ordered Ge0.125Si0.875 (R3), shear strain of +1.12% between the [1-100] and [0001] directions | Tersoff (force field) | ΔE vs. the undeformed cell: 0.290 meV atom⁻¹ | τ_shear: 0.447 GPa
ThCo3 (R-3m), biaxially strained by +1% in the (0001) plane | PET-OMat-S (machine-learned potential) | mean atomic volume: 14.9 A^3/atom
rock-salt SnTe (Fm-3m), +1% biaxial strain in the (110) plane | DFT (PBEsol) (remark: without LO-TO splitting) | highest optical phonon frequency at Γ: 31 cm-1 [measured: unstrained SnTe (rock salt, Fm-3m): zone-centre TO phonon 3.2 meV (4 K)]
ordered PdGe0.25Si0.75 (Pm) | PET-OMat-S (machine-learned potential) | min. optical phonon freq. at Γ (imag. as negative): 81.32 cm-1
ordered CdSn0.5Si0.5N2 (Pc) | DFT (PBE) | mass density: 6.319 g/cc | average nearest-neighbor distance ⟨dNN⟩: 1.964 Å | a-axis lattice constant: 5.572 Å | b-axis lattice constant: 7.054 Å | lattice constant c: 5.718 Å | lattice angle β of the conventional cell: 90.02 degrees
γ-gallium(II) selenide (R3m), biaxially strained by +3% in the (0001) plane | r²SCAN+D3(BJ)-ATM | calculated direct band gap: 0.760 eV [measured: unstrained GaSe (R3m): band gap 2.01 eV (295 K, photoluminescence peak)]
ScGa3O6 (Cm) | GFN1-xTB (tight binding) | mean atomic volume: 10.8 A^3/atom
ordered Ga2S1.5Se1.5 (P2/m) | r²SCAN+D3(BJ) | mass density: 4.919 g/cc | average nearest-neighbor distance ⟨dNN⟩: 2.434 Å | a-axis lattice constant: 6.259 Å | b-axis lattice constant: 3.608 Å | lattice constant c: 9.150 Å | lattice angle β of the conventional cell: 91.07 degrees